Calculations on SrBi2S4 [No. 166] with rVV10 yield an atomic volume of 27.1 Å³/atom.

With GGA-PBEsol, we obtain for B4P3Sb [No. 38] (uniaxially strained by +1.5% along [100]) an atomic volume of 13.2 Å³/atom.

With PBE0-1/3, we obtain for Rh2O3(II)-type In2O3 (-3% isotropic strain within the (010) plane) an atomic volume of 11.7 Å³/atom. As measured, unstrained In2O3 (R-3c) has a volume of 12.61 Å³/atom (diffraction).

With HSE, we obtain for Pt2PdSn [No. 123] an atomic volume of 16.1 Å³/atom.

With WC, we obtain for Pt3Ag2 [P-3m1] an atomic volume of 15.7 Å³/atom.

Calculations on AgCuZn2 [No. 59] with HSE (remark: doubtful: it relaxed to a cell whose proportions differ from the given one's by over 8%) yield an atomic volume of 14.6 Å³/atom.

With GGA-PBEsol, we obtain for Ni4GaAl3 [No. 123] an atomic volume of 11.8 Å³/atom.

Calculations on CuCd2GaTe4 [No. 82] with DFT-LDA yield an atomic volume of 29.4 Å³/atom.

Calculations on Al3GaN4 [No. 221] with GGA-PBEsol yield an atomic volume of 8.6 Å³/atom.

Calculations on CdSiP2 chalcopyrite with PET-OMAD-S (machine-learned potential) yield an atomic volume of 20.9 Å³/atom.

Calculations on Fr2NaGaCl3F3 [Fmm2] with GGA-PBEsol yield an atomic volume of 24.0 Å³/atom.

With PET-OMat-S (machine-learned potential), we obtain for delta′-Ti2N an atomic volume of 12.8 Å³/atom. In the lab, Ti2N (I41/amd) shows a volume of 12.58 Å³/atom (diffraction).

Calculations on HfZr3O8 [No. 10] with PET-OMat-S (machine-learned potential) yield an atomic volume of 13.0 Å³/atom.

With vdW-DF-cx, we obtain for TaPd2 [No. 71] (-0.75% isotropic strain within the (100) plane) an atomic volume of 15.2 Å³/atom. Experiment gives unstrained TaPd2 (Immm) a volume of 15.36 Å³/atom (diffraction).

Calculations on CuPb2As3 [Cc] (-1.5% biaxial strain in the (010) plane) with r²SCAN yield an atomic volume of 27.0 Å³/atom.

Calculations on YZnGa3 [No. 107] with r²SCAN yield an atomic volume of 18.5 Å³/atom.

Calculations on Hf2TiRu3Fe3Si3 [No. 44] with SevenNet-0 (machine-learned potential) yield an atomic volume of 13.5 Å³/atom.

With rVV10, we obtain for wurtzite BeS [P63mc] an atomic volume of 14.6 Å³/atom.

Calculations on ZrPbO4 [No. 119] with HSE yield an atomic volume of 15.0 Å³/atom.

With OFR2, we obtain for AuGeSiP3 [No. 8] an atomic volume of 19.7 Å³/atom.

With GGA-PBEsol, we obtain for Mo3IrPt2 [No. 123] an atomic volume of 14.8 Å³/atom.

With PET-OMAD-S+D3(BJ) (machine-learned potential), we obtain for Ca2SCl2 [No. 164] an atomic volume of 23.8 Å³/atom.

Calculations on LaPtCu4 [No. 216] with PET-OMat-S (machine-learned potential) yield an atomic volume of 15.6 Å³/atom.

With PET-MAD-S 1.6 (machine-learned potential), we obtain for BaSrTe2 [No. 123] an atomic volume of 40.7 Å³/atom.